Q: What does SevenNet-l3i5 (machine-learned potential) give for NiAs-type nickel(II) sulfide (+2% [1$\bar{1}$00] uniaxial strain, lateral dimensions fixed)?
A: The E$_{strained}$ − E$_{unstrained}$ is 2.717 meV atom⁻¹ and the longitudinal stress in uniaxial tension (+) or compression (−) is 3.194 GPa.

Task: estimate the DFT-PBEsol result for tetragonal Ag1 Au2 Cu2 In1 (space group No. 107).
Answer: mean atomic volume 16.9 Å³ per atom

Task: estimate the PET-MAD-S 1.6 (machine-learned potential) result for trigonal Al10 Mo1 Ni1 (space group No. 149) ((0001)-plane biaxial strain: -0.5%).
Answer: mean atomic volume 14.6 Å³ per atom

Q: What does LDA (VWN) give for a two-dimensional crystal of Mo1 Re1 S4 (strained -0.75% along both in-plane axes)?
A: The computed bandgap energy is 0.00 eV.

Q: What does rev-vdW-DF2 give for triclinic PbC$_2$O$_4$ (lead oxalate) (space group No. 2) ((001)-plane biaxial strain: +0.5%)?
A: The lattice parameter a is 5.561 Å, the cell parameter along the b axis is 5.695 Å, the lattice constant c is 6.808 Å, the density is 5.299 g cm⁻³, the mean NN distance is 1.440 Å and the minimum distance from C to its nearest neighbors is 1.260 Å.

Task: estimate the SevenNet-0 (machine-learned potential) result for orthorhombic YAlO$_3$ (yttrium orthoaluminate) (space group No. 74) (-0.75% strain applied along the [001] axis).
Answer: E$_{strained}$ − E$_{unstrained}$ 0.523 meV atom⁻¹ and longitudinal stress in uniaxial tension (+) or compression (−) -2.178 GPa

Task: estimate the DFT-PBEsol result for seifertite (silica) (space group No. 60).
Answer: density 4.310 g cm⁻³, mean NN distance 1.769 Å, lattice parameter a 4.083 Å, cell parameter along the b axis 5.043 Å, lattice constant c 4.497 Å and average Si-site bond length (6 nearest neighbors) 1.788 Å
Measurements on it find a density of 4.3 g/cm³ (seifertite) and a = 4.099, b = 5.018, c = 4.547 Å (powder, on the paper's own axes).

Q: What does PET-MAD-S 1.6 (machine-learned potential) give for rhombohedral Bi1 Cu1 S2 (space group No. 160)?
A: The formation energy is -0.17 eV per atom.
Experiment gives Bi1 Cu1 S2 (Pnma) a formation enthalpy of -138.2 kJ/mol (298 K, EMF).